When YCuSnS3 in P2_1/m, monoclinic (biaxial ε∥ = +3%, (001) plane) is calculated with r2SCAN, the volume is 22.8 Å^3/atom. We ran rVV10 on C24H15F6O8BiS8 in P-1 and found that its volume is 11.4 Å^3/atom. We ran r2SCAN on TiNbAl6 in C2/m, monoclinic and found that its volume is 15.7 Å^3/atom. When BaSrScSbO6 in R3, rhombohedral is calculated with r2SCAN, the volume is 13.6 Å^3/atom. When In2SnS in I-42d, tetragonal (biaxial ε∥ = +4.5%, (001) plane) is calculated with r2SCAN, the volume is 32.1 Å^3/atom. When ZrV3N4 in Cmmm, orthorhombic is calculated with PBEsol, the volume is 9.3 Å^3/atom. When RuSi2 in P4/mmm, tetragonal is calculated with LDA, the volume is 14.1 Å^3/atom. When NbSe2 in Fmm2 is calculated with rVV10, the volume is 23.0 Å^3/atom. As measured, NbSe2 (P-6m2) has a volume of 22.24 Å³/atom (diffraction).